Simulation summary

1. Ni2Co3Mn3 (Immm): DFT (r2SCAN) (remark: doubtful) incompressibility 165 GPa
2. Sn2Sr (C2/m): PET-OMAD-S (machine-learned potential) incompressibility 35 GPa
3. Ga4As3N (Pm-3m): DFT (PBEsol) incompressibility 93 GPa
4. Sn2Ge5Se3Te4 (Cm): SevenNet-l3i5 (machine-learned potential) incompressibility 31 GPa
5. CuAgRh4 (Amm2), at the lattice parameters of Co4AgCu: PET-OMat-S (machine-learned potential) incompressibility 426 GPa
6. Al4Ni2CoRu (Amm2): PET-OMat-S (machine-learned potential) incompressibility 170 GPa
7. In8CuPdNi2 (P422): DFT (r2SCAN) incompressibility 85 GPa
8. ordered In0.5Al0.5Te (R-3m): DFT (r2SCAN) incompressibility 38 GPa
9. Sn5Ge2Pb3 (R3m): MACE-MPA-0 (machine-learned potential) incompressibility 34 GPa
10. D022 Al3Ti (I4/mmm): DFT (r2SCAN) incompressibility 115 GPa [lab value: bulk modulus = 97 GPa (ultrasonic pulse echo)]
11. In2PdIrMg4 (P-6m2): MACE-MPA-0 (machine-learned potential) incompressibility 72 GPa
12. TePCl (P3m1): r2SCAN+D3(BJ) incompressibility 36 GPa
13. ordered Ba0.5Sr0.5PbTe2 (P2/m): DFT (PBEsol) incompressibility 39 GPa
14. CuRh (Pm-3m): PET-OMat-S (machine-learned potential) incompressibility 173 GPa
15. CsLiHgTe2 (I-4m2): PET-MAD-S 1.6 (machine-learned potential) incompressibility 19 GPa
16. Al5N2PAs2 (R3m): MACE-MPA-0 (machine-learned potential) incompressibility 95 GPa